{"compound": "Bi2FeNb6", "space_group": "P-62m", "system": "-1.5% equibiaxial strain in (11-20)", "method": "PBEsol", "volume [Å3/atom]": 18.3}
{"compound": "CaFeN2Sr", "space_group": "C2/m", "method": "PET-OMat-S (machine-learned potential)", "remark": "not the ground state", "volume [Å3/atom]": 17.6}
{"compound": "Au4B", "space_group": "R-3m", "system": "-0.8% equibiaxial strain in (0001)", "method": "PET-OMat-S (machine-learned potential)", "volume [Å3/atom]": 16.5}
{"compound": "chalcopyrite AlCuS2", "system": "-1% equibiaxial strain in (001)", "method": "PET-MAD-S 1.6 (machine-learned potential)", "volume [Å3/atom]": 18.2, "expt.": "unstrained AlCuS2 (I-42d): volume = 18.38 Å³/atom (diffraction)"}
{"compound": "Au3In", "space_group": "I4/mmm", "method": "PBEsol", "volume [Å3/atom]": 18.0, "expt.": "Au3In (Pmmn): volume = 17.98 Å³/atom (diffraction)"}
{"compound": "YIr2B2", "space_group": "Fddd", "method": "PBEsol", "volume [Å3/atom]": 14.3, "expt.": "volume = 14.40 Å³/atom (diffraction)"}
{"compound": "CrIr4Mn8V3", "space_group": "Pm-3m", "method": "PET-OMat-S (machine-learned potential)", "volume [Å3/atom]": 13.4}
{"compound": "PbMgF4", "space_group": "Cmcm", "method": "r²SCAN", "volume [Å3/atom]": 13.4}
{"compound": "1T-S2Ta", "method": "HSE06+D3(BJ)", "volume [Å3/atom]": 18.0, "expt.": "S2Ta (Fmm2): volume = 35.06 Å³/atom (diffraction)"}
{"compound": "Ba3Sr2ZnO6", "space_group": "C2", "method": "r²SCAN", "volume [Å3/atom]": 18.3}
{"compound": "C2N2S2Se", "space_group": "Pnma", "system": "+2.4% equibiaxial strain in (001)", "method": "r²SCAN+D3(BJ)-ATM", "volume [Å3/atom]": 19.8, "expt.": "unstrained C2N2S2Se (Pnma): volume = 20.37 Å³/atom (diffraction)"}
{"compound": "AlNiScZn", "space_group": "F-43m", "method": "PBEsol", "volume [Å3/atom]": 14.4}
{"compound": "Fe3Sn", "space_group": "P63/mmc", "system": "+1% uniaxial deformation along [1-100]", "method": "PET-OMat-S (machine-learned potential)", "volume [Å3/atom]": 14.0, "expt.": "unstrained Fe3Sn (P63/mmc): volume = 13.98 Å³/atom (diffraction)"}
{"compound": "C8H6N2S6", "space_group": "P21/c", "system": "at 1.5 GPa", "method": "PET-OMat-S+D3(BJ) (machine-learned potential)", "volume [Å3/atom]": 11.9, "expt.": "C8H6N2S6 (P21/c) at ambient pressure: volume = 13.60 Å³/atom (150 K, diffraction)"}
{"compound": "ordered Hf0.5Zr0.25Ti0.25O2", "space_group": "C2/m", "method": "PBEsol", "volume [Å3/atom]": 11.9}
{"compound": "Ge4Pt7", "space_group": "Imm2", "method": "MACE-MPA-0 (machine-learned potential)", "volume [Å3/atom]": 16.6}
{"compound": "Ag4CdSc5", "space_group": "P4/mmm", "method": "PBEsol", "volume [Å3/atom]": 19.7}
{"compound": "Ni8Bi2P", "space_group": "Immm", "method": "PBEsol", "volume [Å3/atom]": 13.2}
{"compound": "La2Li3O6Y", "space_group": "C2/m", "method": "PBEsol", "volume [Å3/atom]": 16.6}
{"compound": "Ti2IrSi2", "space_group": "P4/mbm", "method": "TM", "volume [Å3/atom]": 14.4}
{"compound": "As5B6Sb", "space_group": "Pm", "system": "-2% equibiaxial strain in (100)", "method": "PBEsol", "volume [Å3/atom]": 13.9}
{"compound": "Ag2BeGeS4", "space_group": "I-42m", "method": "r²SCAN", "volume [Å3/atom]": 19.7}
{"compound": "KrF3", "space_group": "P21/c", "system": "at 0.5 GPa", "method": "PET-MAD-S 1.6+D3(BJ) (machine-learned potential)", "volume [Å3/atom]": 16.2}
{"compound": "CS2", "space_group": "P42/mnm", "system": "at 2 gigapascals", "method": "r²SCAN+D3(BJ)", "volume [Å3/atom]": 22.2}
{"compound": "Ga3Al3P4N2", "space_group": "P3m1", "method": "PBEsol+SOC", "volume [Å3/atom]": 16.8}
{"compound": "Al2O6Te", "space_group": "P-31m", "system": "-3% equibiaxial strain in (11-20)", "method": "PBEsol", "volume [Å3/atom]": 9.0}
{"compound": "Cs3ScF6", "space_group": "Fm-3m", "method": "PET-MAD-S 1.6 (machine-learned potential)", "volume [Å3/atom]": 22.1}
{"compound": "PtSe4Ta", "space_group": "P2/m", "system": "at 0.5 gigapascals", "method": "rev-vdW-DF2", "volume [Å3/atom]": 22.2}
{"compound": "C3LuN6Sc", "space_group": "Cm", "method": "PBEsol", "volume [Å3/atom]": 11.3}
{"compound": "CrLaO4", "space_group": "C2/c", "method": "PBEsol", "remark": "doubtful: it relaxed to a cell whose proportions differ from the given one's by over 8%", "volume [Å3/atom]": 13.1}
{"compound": "La2LuScO6", "space_group": "P-6m2", "method": "SOGGA", "volume [Å3/atom]": 18.9}
{"compound": "SeSi", "space_group": "C2/m", "method": "r²SCAN+rVV10", "volume [Å3/atom]": 26.2}